Computed values

At the r2SCAN level, Ni2B (space group Fm-3m) shows a calculated band-gap energy of 0.00 eV. In experiments on Ni2B (I4/mcm), the band gap is 0 eV (metallic, no gap). According to r2SCAN, Sc3Ti4WN8 (space group C2/m) has a calculated band-gap energy of 0.00 eV. According to HSE06, Sr<sub>4</sub>HfTi<sub>2</sub>O<sub>10</sub> (space group #63) has a calculated band-gap energy of 3.56 eV. At the LDA level, Mg<sub>2</sub>Rh<sub>2</sub>Hg (space group #63) shows a calculated band-gap energy of 0.00 eV. According to HSE06, Hf<sub>7</sub>RuO<sub>16</sub> (space group #1) has a calculated band-gap energy of 2.31 eV. According to r2SCAN, V<sub>5</sub>S<sub>9</sub> (space group #62) has a calculated band-gap energy of 0.00 eV. According to DD-r²SCANH with spin-orbit coupling, YZnF<sub>5</sub> (space group #15) has a calculated band-gap energy of 11.26 eV. At the r²SCAN+rVV10 level, Cs<sub>12</sub>Ag<sub>5</sub>CuGeTa<sub>5</sub>Te<sub>5</sub>S<sub>19</sub> (space group #1) shows a calculated band-gap energy of 0.40 eV. According to HSE06, Sr3BeO4 (space group Pbcm) has a calculated band-gap energy of 5.05 eV. According to r²SCANh, LiCoMnO<sub>4</sub> (space group #91) has a calculated band-gap energy of 2.92 eV. According to HSE06, ZnO (space group #216) has a calculated band-gap energy of 2.40 eV. In experiments on ZnO (F-43m), the band gap is 3.27 eV (zinc blende). At the HSE06 level, YBi<sub>3</sub>O<sub>6</sub> (space group #148) shows a calculated band-gap energy of 3.51 eV. According to HSE06, Ba6Lu3Cu4InO10Se4 (space group Cm) has a calculated band-gap energy of 2.67 eV. According to HSE06, Cd<sub>2</sub>SbI (space group #122) has a calculated band-gap energy of 1.45 eV. At the HSE06 level, Ac<sub>2</sub>ScN<sub>3</sub> (space group #15) shows a calculated band-gap energy of 2.65 eV. According to r2SCAN, Rb<sub>6</sub>Ta<sub>5</sub>V<sub>5</sub>O<sub>28</sub> (space group #6) has a calculated band-gap energy of 2.11 eV. According to GW (G0W0@r²SCAN), La<sub>8</sub>Ga<sub>16</sub>O<sub>35</sub>Se (space group #12) (start: r²SCAN) has a calculated band-gap energy of 4.47 eV. According to BEEF-vdW, Ba<sub>3</sub>SnO<sub>5</sub> (space group #123) has a calculated band-gap energy of 2.29 eV. According to r2SCAN, BaEr3Ir7Si7 (space group P4/nmm) (remark: 4f levels left out) has a calculated band-gap energy of 0.00 eV. At the r²SCAN+rVV10 level, CaP<sub>2</sub>O<sub>6</sub>N<sub>2</sub>H<sub>6</sub> (space group #14) shows a calculated band-gap energy of 6.21 eV. At the r²SCAN+rVV10 level, CuAl<sub>2</sub>PN<sub>4</sub> (space group #82) shows a calculated band-gap energy of 2.43 eV. According to HSE06, K3Ga3As4O12 (space group I-43d) has a calculated band-gap energy of 5.45 eV. At the r²SCANh level, Ba<sub>2</sub>Sn<sub>2</sub>AsP<sub>3</sub> (space group #42) shows a calculated band-gap energy of 0.70 eV. At the r2SCAN level, HfTiO<sub>4</sub> (space group #13) (nonmagnetic calculation) shows a calculated band-gap energy of 3.65 eV. As measured, HfTiO4 (orthorhombic, Pbcn) has an optical gap of 3.42 eV (film, annealed, indirect allowed transition, XPS Hf:Ti 0.38:0.62, optical absorption). At the HSE06 with spin-orbit coupling level, Rb2PbS3 (space group C2/m) shows a calculated band-gap energy of 2.31 eV. At the DD-r²SCANH with spin-orbit coupling level, K<sub>3</sub>TlNbO<sub>3</sub>F<sub>3</sub> (space group #39) shows a calculated band-gap energy of 4.64 eV. At the HSE06 level, SrLaMnAlO<sub>6</sub> (space group #216) shows a calculated band-gap energy of 3.12 eV. At the DD-r²SCANH with spin-orbit coupling level, GaAlTe<sub>2</sub> (space group #160) shows a calculated band-gap energy of 1.41 eV. According to r²SCAN+U, La<sub>2</sub>NiO<sub>3</sub>F<sub>2</sub> (space group #66) has a calculated band-gap energy of 3.24 eV. At the PBEsol level, CaMgSi (space group #62) shows a calculated band-gap energy of 0.00 eV. When CaMgSi (Pnma) is measured, the band gap is 0.26 eV (photoemission). At the HSE06 level, Ba<sub>4</sub>OSe<sub>3</sub> (space group #59) shows a calculated band-gap energy of 2.83 eV. According to HSE06, GdZr<sub>7</sub>O<sub>15</sub>F (space group #8) has a calculated band-gap energy of 5.73 eV.